{"formula": "Li2PNbS6", "sg": "R3, rhombohedral", "case": "uniaxial strain ε = +2% along [1-100]", "xc": "optB88-vdW", "conduction-band effective mass [mₑ]": 1.35}
{"formula": "alpha-B", "sg": "R-3m", "xc": "DFT-LDA", "theoretical band gap [eV]": 1.51, "experiment": "B (β-rhombohedral, R-3m): band gap = 1.5 eV (approximate)"}
{"formula": "Fe5Ni", "sg": "C2/m, monoclinic", "xc": "MEAM (force field)", "mean atomic volume [Å3/atom]": 11.7}
{"formula": "GeBi3SbTe7", "sg": "P3m1, trigonal", "xc": "HSEsol", "remark": "doubtful: the step to a band edge, which was taken from another method's bands, may not hold here", "theoretical minimum direct band gap [eV]": 0.568}
{"formula": "Y2Sc2GaN5", "sg": "R3m, rhombohedral", "xc": "DFT-LDA", "remark": "doubtful: it includes the strain energy of another functional's geometry", "E_f [eV atom⁻¹]": -1.82}
{"formula": "SiGe", "sg": "P63/mmc, hexagonal", "xc": "DFT (r2SCAN)", "E_f [eV atom⁻¹]": 0.48}
{"formula": "RbKCrF5", "sg": "C2/m, monoclinic", "xc": "PBE+U", "largest local magnetic moment (spin contribution) [μB]": 2.900}
{"formula": "LaYLu2O6", "sg": "Pm, monoclinic", "case": "uniaxial strain ε = +2% along [100]", "xc": "DFT (r2SCAN)", "mean atomic volume [Å3/atom]": 14.1}
{"formula": "HfZrO4", "sg": "Pmmn, orthorhombic", "case": "+2.4% (001) biaxial strain, out-of-plane dimension fixed", "xc": "DFT (PBE)", "remark": "doubtful", "reciprocal of the direction-averaged inverse hole effective mass [mₑ]": 1.450}
{"formula": "HfTiO2", "sg": "R-3m, rhombohedral", "xc": "DFT (PBEsol)", "average DOS within approximately ±0.2 eV of the Fermi level [states/eV per atom]": 0.621, "average electron speed at the Fermi level [10⁵ m/s]": 4.074}
{"formula": "rutile SnO2", "case": "uniaxial strain ε = -1.5% along [100]", "xc": "PW91", "strain energy [meV/atom]": 1.049, "stress along the uniaxial loading direction (positive for tension) [GPa]": -1.629}
{"formula": "zinc-blende BP", "sg": "F-43m, cubic", "case": "uniaxial strain ε = -1% along [111]", "xc": "PBE+D3", "mean atomic volume [Å3/atom]": 11.7, "experiment": "unstrained BP (F-43m): volume = 11.68 Å³/atom (diffraction)"}
{"formula": "Hg2SeS", "sg": "P-4m2", "case": "-2.4% biaxial strain in the (100) plane", "xc": "rSCAN", "mean atomic volume [Å3/atom]": 27.2}
{"formula": "GaAl4PAs4", "sg": "R3m, rhombohedral", "case": "+2% (0001) biaxial strain", "xc": "HSEsol", "theoretical minimum direct band gap [eV]": 1.706}
{"formula": "zinc-blende GaN", "xc": "r²SCAN+D4", "theoretical minimum direct band gap [eV]": 2.191, "experiment": "band gap = 3.3 eV (zincblende, 0 K)"}
{"formula": "AlGaAs2", "sg": "P-4m2, tetragonal", "case": "+1.6% (001) biaxial strain", "xc": "DFT (PBEsol)", "mean atomic volume [Å3/atom]": 23.2}
{"formula": "Cd2AsCl", "sg": "R3m, rhombohedral", "case": "+0.8% (0001) biaxial strain", "xc": "PET-OMAD-S (machine-learned potential)", "lowest ω_opt(Γ) (< 0 if imaginary) [1/cm]": 23.25}
{"formula": "ZnNiTi2O6", "sg": "R3", "xc": "rigid-ion Morse (force field)", "bulk elastic modulus [GPa]": 170}
{"formula": "MnCdSb2S2", "sg": "Pm, monoclinic", "xc": "DFT-LDA", "average DOS within approximately ±0.2 eV of the Fermi level [states/eV per atom]": 0.485, "spin polarisation near the Fermi level [%]": -48.86, "largest local magnetic moment (spin contribution) [μB]": 1.974}
{"formula": "LaAlSi", "sg": "I41md, tetragonal", "case": "+2% (001) biaxial strain, out-of-plane dimension fixed", "xc": "DFT (r2SCAN)", "strain energy [meV/atom]": 9.770, "average of the two in-plane principal stresses (tension taken as positive) [GPa]": 3.299}
{"formula": "B2 NiAl", "sg": "Pm-3m, cubic", "xc": "PET-MAD-S 1.6 (machine-learned potential)", "shear modulus (VRH average) [GPa]": 73.94, "VRH-averaged elastic modulus E [GPa]": 189.4, "elastic stiffness constant C11 [GPa]": 185.2, "elastic stiffness constant C12 [GPa]": 123.6, "elastic stiffness constant C44 [GPa]": 131.0, "experiment": "shear modulus = 71.5 GPa (polycrystal, 295 K), Young's modulus = 184 GPa (293 K), C11 = 211.5 GPa (single crystal), C12 = 143 GPa (B2, single crystal, 298 K), C44 = 116.8 GPa (single crystal)"}
{"formula": "In2Ag4Cl5Br", "sg": "P3m1, trigonal", "xc": "DFT (PBE)", "mean atomic volume [Å3/atom]": 32.4}
{"formula": "InPO4", "sg": "Cmmm, orthorhombic", "xc": "DFT (PBEsol)", "reciprocal of the direction-averaged inverse hole effective mass [mₑ]": 1.473}
{"formula": "ZrNbCN", "sg": "R3m, rhombohedral", "xc": "DFT (PBEsol)", "average DOS within approximately ±0.2 eV of the Fermi level [states/eV per atom]": 0.328, "average electron speed at the Fermi level [10⁵ m/s]": 6.766}